DFT results

We ran HSE06@PBE on ordered Mg0.5Zn0.5O in P4/mmm, #123 (uniaxial strain ∥ [110]: -2.4%, transverse dimensions constant) and found that its calculated E_gap is 3.4 eV. As measured, Mg0.5Zn0.5O (alloy) has a band gap of 4.5 eV (film, metastable solid solution). When W2MoS9 in Cmmm, #65 is calculated with DFT-LDA, the density of states N(E) averaged over approximately EF ± 0.4 eV is 0.625 states/eV per atom. We ran SevenNet-0 (machine-learned potential) on body-centered cubic niobium (at p = 15 GPa) and found that its volume per atom is 17 Å^3/atom. Experimentally, Nb (Im-3m) at ambient pressure has a volume of 18.56 Å³/atom (diffraction). We ran DFT-LDA on Be4Se3S in P-43m (-3% biaxial strain in the (111) plane, other dimensions held) (remark: doubtful) and found that its minimum optical phonon frequency ω_min at the Γ point (imaginary modes negative) is 136.7 1/cm. We ran PBE+D3(BJ) on calcium orthogermanate in P21/c, #14 (remark: doubtful) and found that its hole conductivity effective mass (directional harmonic mean) is 5.848 m_0. We ran DFT (PBEsol) on ordered Ti0.5Hf0.5 in P4/mmm, #123 and found that its enthalpy of formation is 0.1 eV per atom. When CuAu-ordered GaAs0.5P0.5 (-4.5% biaxial strain parallel to (001)) is calculated with r2SCAN+D3(BJ), the CBM effective mass is 0.34 m_0. We ran DFT (PBE) on barium iron tantalate in P4/mmm, #123 (magnetic moments reversed on every other (100) plane) and found that its unit-cell edge length c is 8.061 angstrom, its density is 7.272 g/cm³ and its average nearest-neighbor distance is 2.163 angstrom. We ran DFT (PBEsol) on B12GeC2 in Cm, #8 (-2.4% axial strain in the [001] direction) and found that its distance from germanium to the furthest atom in its first coordination sphere is 2.100 angstrom and its average transverse strain is 0.598 %. We ran PW91 on CuAu-ordered Al0.5Ga0.5N and found that its calculated E_gap is 2.7 eV. When Pb2BiNbO6 in Pmm2, #25 is calculated with HSE06@PBE, the calculated E_gap is 2.4 eV. When Mo4S5Se3 in Cm is calculated with HSE06@PBE, the calculated minimum direct band gap is 1.766 eV. When La3Al in Pm-3m, #221 is calculated with r2SCAN meta-GGA, the density of states N(E) averaged over approximately EF ± 0.2 eV is 1.317 states/eV per atom, the mean carrier speed at the Fermi energy is 3.174 10⁵ m/s, the Voigt–Reuss–Hill shear modulus is 20.40 GPa, the aggregate Young's modulus Y (VRH) is 52.07 GPa, the elastic stiffness c11 is 59.21 GPa and the elastic stiffness c12 is 28.54 GPa. When cadmium metastannate in R32, #155 (-1.6% biaxial strain parallel to (11-20)) is calculated with DFT (PBEsol), the length of lattice vector a is 5.538 angstrom, the unit-cell edge length c is 14.19 angstrom, the density is 7.265 g/cm³, the average nearest-neighbor distance is 2.101 angstrom, the shortest Sn–X distance (X in the first shell) is 2.050 angstrom and the distance from tin to the furthest atom in its first coordination sphere is 2.128 angstrom. Experiment gives unstrained CdSnO3 (perovskite type, Pnma) a density of 7.615 g/cm³ (X-ray cell volume). When TaRuC2 in P4/mmm is calculated with PET-OMat-S (machine-learned potential), the elastic stiffness c44 is 63.05 GPa, the polycrystalline Poisson's ratio ν (Hill average) is 0.351, the polycrystalline longitudinal sound velocity is 6.037 km/s, the speed of sound (shear waves, polycrystal) is 2.896 km/s and the ΘD (elastic) is 440.3 K. We ran PET-OMat-S (machine-learned potential) on MnFePt6 in Fm-3m, #225 and found that its minimum optical phonon frequency ω_min at the Γ point (imaginary modes negative) is 59.89 1/cm. When TiTaSi4 in C2/m, #12 (+1% biaxial strain parallel to (001)) is calculated with MACE-MPA-0 (machine-learned potential), the strain-induced change in total energy is 2.308 meV/atom and the mean in-plane stress σ∥ (positive = tensile) is 2.521 GPa. When Bi2Sb4SeTe8 in Cm, #8 (+1.5% biaxial strain parallel to (100)) is calculated with PBE+D3(BJ), the volume per atom is 32 Å^3/atom. When NaCl-type scandium monosulfide is calculated with PET-OMat-S (machine-learned potential), the enthalpy of formation is -1.9 eV per atom. As measured, ScS (Fm-3m) has a formation enthalpy of -413 kJ/mol (NaCl type, 298 K). We ran PET-OMat-S (machine-learned potential) on hexagonal dicobalt germanide and found that its volume per atom is 12 Å^3/atom. When ordered Zr0.5Ti0.5Si in Pmc21, #26 (-0.5% axial strain in the [001] direction) is calculated with DFT (PBEsol), the density of states N(E) averaged over approximately EF ± 0.2 eV is 0.290 states/eV per atom, the strain-induced change in total energy is 0.237 meV/atom and the tension-positive uniaxial stress is -0.888 GPa. When L12 Ni3Ge in Pm-3m, #221 is calculated with DFT (PBEsol), the density is 9.423 g/cm³, the average nearest-neighbor distance is 2.493 angstrom, the length of lattice vector a is 3.526 angstrom and the mean bond length between the Ge site and its 12 nearest neighbours is 2.493 angstrom. Experiment gives it a = 3.574 Å (polycrystal, powder X-ray diffraction). We ran HSE06 hybrid DFT on BaCa2PAs in P4mm and found that its calculated minimum direct band gap is 2.551 eV. We ran DFT (PBEsol) on titanium dioxide in P42/nmc, #137 (remark: doubtful: the cell is unstable against strain in DFT) and found that its elastic stiffness c11 is 289.0 GPa, its elastic stiffness c12 is 337.7 GPa, its elastic stiffness c13 is 65.74 GPa, its elastic stiffness c33 is 182.4 GPa and its elastic stiffness c44 is -168.3 GPa. When sodium aluminum molybdate in P2, #3 is calculated with SCAN, the calculated E_gap is 2.6 eV. Experimentally, NaAlMo2O8 (monoclinic, C2/c) has an optical gap of 4.5 eV (ceramic, diffuse reflectance). We ran DFT (PBEsol) on In5Sn in R32, #155 (-2% biaxial strain parallel to (0001)) and found that its length of lattice vector a is 5.687 angstrom, its unit-cell edge length c is 16.69 angstrom, its density is 7.380 g/cm³, its average nearest-neighbor distance is 3.275 angstrom, its shortest In–X distance (X in the first shell) is 3.267 angstrom and its distance from indium to the furthest atom in its first coordination sphere is 3.400 angstrom. We ran DFT (PBEsol) on Ga3AlN2P2 in Cmm2 and found that its enthalpy of formation is -0.4 eV per atom. When CoPdNi2Ge4 in Pm, #6 is calculated with MACE-MPA-0 (machine-learned potential) (remark: without LO-TO splitting), the ω_max(Γ) is 258 1/cm. We ran DFT (PBEsol) on perovskite SrBiO3 (+3% biaxial strain parallel to (001)) and found that its strain-induced change in total energy is 18.52 meV/atom and its mean in-plane stress σ∥ (positive = tensile) is 6.448 GPa. We ran DFT (PBEsol) on a sheet of Mn4Se3Te (remark: doubtful) and found that its E_vac − EF is 4.2 eV. We ran HSEsol on a 2D form of ordered TiS0.5Se1.5 (remark: doubtful: this k-mesh is coarse for a metal) and found that its E_vac − EF is 5.4 eV. When ordered NaMnAs0.5Sb0.5 in P4mm, #99 (-1.5% biaxial strain parallel to (001)) is calculated with DFT-LDA, the net spin moment is 0.0 μB/atom.